MoRuSi (P-62m) was studied in PET-OMat-S (machine-learned potential), where its incompressibility equals 242 GPa. CoAgAl2 (P4/mmm) (+1% uniaxial strain along [001]) was studied in DFT (r2SCAN), where its net magnetic moment μ equals 0.2 μB/atom. Within rSCAN, Ag2 Cl6 Re1 (R-3, no. 148) (remark: not the ground state) is found to have a directionally averaged hole effective mass (harmonic mean) of 1.625 m₀ and a highest spin moment of any atom of 2.409 Bohr magnetons. Au1 S2 Sb1 (R-3m, no. 166) was studied in hybrid DFT (HSE06), where its calculated energy gap equals 0.0 eV. Experiment gives Mg0.5Zn0.5O (alloy, P63mc) a band gap of 4.5 eV (film). ordered Mg0.5Zn0.5O (P3m1, no. 156) ((0001)-plane biaxial strain: +3%, cell clamped out of plane) was studied in DFT (LDA), where its calculated direct gap Eg,dir equals 1.508 eV. AgAl (Pmmn) (+1.2% biaxial strain in the (010) plane) was studied in DFT-PBE, where its cell length a equals 3.136 angstrom, its unit cell dimension b equals 3.869 angstrom, its unit-cell parameter c equals 5.596 angstrom, its ρ_calc equals 6.595 g/cm^3, its avg. NN distance rNN equals 2.742 angstrom and its d_min(Ag–first shell) equals 2.742 angstrom. Al2 As4 Ga4 P1 Sb1 (C2, no. 5) (biaxially strained by +2% in the (001) plane) was studied in DFT-PBEsol, where its volume equals 24 Å³/atom. RbScTi2O6 (I-42m) (at 10 GPa) was studied in DFT-PBEsol, where its calculated direct gap Eg,dir equals 2.089 eV. Within DFT-PBEsol, CuPt-ordered Ga0.5Al0.5As (R3m, no. 160) is found to have an electron effective mass of 0.06 m₀. ordered AlP0.25As0.75 (Pmm2, no. 25) was studied in DFT-PBEsol, where its heat of formation equals -0.5 eV atom⁻¹. Within PBE+U, Cs2 Mn2 O5 Rb2 (C2/c, no. 15) is found to have a highest spin moment of any atom of 3.910 Bohr magnetons. In the lab, unstrained PbSe (Fm-3m) shows a volume of 28.45 Å³/atom (120 K, diffraction). Within DFT (LDA), rock salt lead selenide (biaxially strained by -0.5% in the (111) plane) is found to have a volume of 27 Å³/atom.